Simulation summary

- AgCa2Rh [P4/mmm, no. 123]: r2SCAN calculated VBM–CBM gap 0.00 eV
- Ag2Cl8CsNb [P-1, no. 2]: HSE06 calculated VBM–CBM gap 1.04 eV
- O8P2PbPt [C2/m, no. 12]: HSE06 calculated VBM–CBM gap 3.28 eV
- GaNi2Te3 [P-3m1, no. 164]: HSE06 calculated VBM–CBM gap 0.00 eV
- C4H8N2O3 [P21, no. 4]: HSE06 calculated VBM–CBM gap 5.97 eV; vs experimental value: optical gap 4.95 eV (powder, 300 K, optical absorption onset)
- Na2ScPaTe4 [P2/m]: HSE06 calculated VBM–CBM gap 0.00 eV
- AmIS [R-3m, no. 166]: HSE06 calculated VBM–CBM gap 1.58 eV
- BaC4Ca3O12 [R32, no. 155]: HSE06 calculated VBM–CBM gap 6.72 eV